tetragonal La<sub>2</sub>MgAlN [P4/mmm] by r2SCAN => average interband contribution to Im(ε) in the 800–2500 nm range 25
monoclinic Ca<sub>3</sub>La<sub>2</sub>Rh<sub>2</sub> [C2/m] by r2SCAN => interband ε<sub>2</sub> at 0.5 eV 57, interband ε<sub>2</sub> at 0.75 eV 39, interband ε<sub>2</sub> at 1 eV 33, interband ε<sub>2</sub> at 1.25 eV 24, interband ε<sub>2</sub> at 1.5 eV 20, interband ε<sub>2</sub> at 2 eV 17
Tb5Ge3C [P63/mcm] by r2SCAN => closest Tb–C contact distance 2.49 angstrom, closest Tb–Ge contact distance 3.03 angstrom
monoclinic Ag<sub>5</sub>ZnGa<sub>6</sub> [C2/m] by r2SCAN => mean Ag Bader volume 18.0 Å^3, mean Zn Bader volume 14.7 Å^3, mean Ga Bader volume 16.3 Å^3
rhombohedral PdNb<sub>3</sub>S<sub>6</sub> [R-3] by r2SCAN => electric field gradient V<sub>zz</sub> at S 4.37 ×10²¹ V/m², S quadrupolar asymmetry parameter η<sub>Q</sub> 0.10, S quadrupolar coupling constant C<sub>Q</sub> (absolute value) 7.34 MHz, highest-frequency S NQR line 3.68 MHz
trigonal Nb<sub>4</sub>Ga<sub>2</sub>CN [P-3m1] by r2SCAN => interband ε<sub>2</sub> at 3 eV 19, interband ε<sub>2</sub> at 5 eV 12
monoclinic Fe<sub>2</sub>Pt<sub>8</sub>Ag [C2/m] by r2SCAN => density of states at the Fermi energy 0.65 per eV per atom
LaPd5As2 [Immm] by r2SCAN => second-order elastic constant C<sub>11</sub> 172 GPa, second-order elastic constant C<sub>12</sub> 87.2 GPa, second-order elastic constant C<sub>13</sub> 99.8 GPa, second-order elastic constant C<sub>22</sub> 242 GPa, second-order elastic constant C<sub>23</sub> 119 GPa, second-order elastic constant C<sub>33</sub> 188 GPa
C9H13NO10 [P-1] by r2SCAN+rVV10 => electron density-of-states effective mass 13 m_0, effective density of states at the conduction band edge at 300 K 1.1e+21 per cm³, energy of the next conduction band above the lowest one 0.00 eV, hole DOS mass m<sub>dh</sub> 20 m_0, VB effective density of states at 300 K 2.2e+21 per cm³, energy offset between the first and second valence bands 0.00 eV
monoclinic Sr(BF<sub>4</sub>)<sub>2</sub> (strontium tetrafluoroborate) [C2/m] by r2SCAN => m<sub>e</sub>* (⊥ bc) 0.62 m_0, electron effective mass along b 0.66 m_0, electron effective mass along the c axis 0.70 m_0
rhombohedral Sc<sub>2</sub>Mg<sub>2</sub>Ag<sub>3</sub> [R-3m] by r2SCAN => electron occupation of the 3d subshell per scandium atom 2.0, mean energy of the filled scandium 3d states measured from the Fermi level -1.73 eV, electron occupation of the 4d subshell per silver atom 9.8, mean energy of the filled silver 4d states measured from the Fermi level -5.54 eV
tetragonal CaC<sub>4</sub>O<sub>4</sub> (calcium squarate) [I4<sub>1</sub>/amd] by r2SCAN => shear modulus μ 18.8 GPa, elastic modulus 51.5 GPa, Poisson's ratio ν 0.37, ρ 2.08 g/cm3, bulk modulus under hydrostatic loading 65.0 GPa, A^U 9.4
monoclinic Ag<sub>4</sub>AlF<sub>7</sub> [C2/m] by r2SCAN => theoretical electronic band gap 1.10 eV
orthorhombic BaB<sub>2</sub>O<sub>4</sub> (barium borate) [Pbcn] by r2SCAN => V/N 14.1 Å3/atom [experiment: BaB2O4 (R3c): volume = 13.85 Å³/atom (173 K, diffraction)]
tetragonal LaY<sub>2</sub>Al [P4/mmm] by r2SCAN => ħω_p (intraband, unscreened) 3.23 eV, minimum unscreened ħω_p over polarizations 1.96 eV, lowest plasmon energy 12.29 eV, plasmonic figure of merit −ε′/ε″ at 633 nm 0.06, solar absorptance at zero transmittance 41 %, visible light transmittance of a 10 nm film 21 %
tetragonal Y<sub>4</sub>AsS<sub>3</sub> [I4/mmm] by r2SCAN => interband ε<sub>2</sub> at 0.5 eV 14, interband ε<sub>2</sub> at 0.75 eV 3.4, interband ε<sub>2</sub> at 1 eV 1.5, interband ε<sub>2</sub> at 1.25 eV 0.97, interband ε<sub>2</sub> at 1.5 eV 0.92, interband ε<sub>2</sub> at 2 eV 0.85
Ru2CrSb [Fm-3m] by r2SCAN => lightness (L*) 78, CIELAB a* 1, CIE b* 1, chroma in the CIE L*a*b* colour space 1
orthorhombic Ti<sub>5</sub>In<sub>3</sub> [Cmmm] by r2SCAN => bulk modulus B 101 GPa
rhombohedral BaMn<sub>2</sub>(PO<sub>4</sub>)<sub>2</sub> [R-3] by r2SCAN+U => electron occupation of the 5p subshell per barium atom 6.0, occupied Ba 5p band centre relative to the VBM -11.06 eV, electron occupation of the 3d subshell per manganese atom 5.2, occupied Mn 3d band centre relative to the VBM -2.18 eV, electron occupation of the 3p subshell per phosphorus atom 1.1, occupied P 3p band centre relative to the VBM -5.82 eV
monoclinic La<sub>6</sub>IrAg<sub>2</sub> [P2<sub>1</sub>/c] by r2SCAN => theoretical electronic band gap 0.00 eV
Sr2InGa3Al4 [P-4m2] by r2SCAN => resistivity × MFP, worst axis 122 ×10⁻¹⁶ Ω m²
monoclinic Rb<sub>2</sub>HgCl<sub>4</sub> [P2<sub>1</sub>/m] by r2SCAN+rVV10 => ⟨q<sub>Bader</sub>⟩(Rb) 0.87 e, ⟨q<sub>Bader</sub>⟩(Hg) 0.82 e, ⟨q<sub>Bader</sub>⟩(Cl) -0.64 e
orthorhombic SnSeS [Pmn2<sub>1</sub>] by r2SCAN+rVV10 => bulk modulus B 33 GPa
CrNi4 [I4/m] by r2SCAN => electric field gradient V<sub>zz</sub> at Cr -0.56 ×10²¹ V/m², Cr quadrupolar asymmetry parameter η<sub>Q</sub> 0.00, Cr quadrupolar coupling constant C<sub>Q</sub> (absolute value) 2.04 MHz, highest-frequency Cr NQR line 1.02 MHz, electric field gradient V<sub>zz</sub> at Ni 1.82 ×10²¹ V/m², Ni quadrupolar asymmetry parameter η<sub>Q</sub> 0.66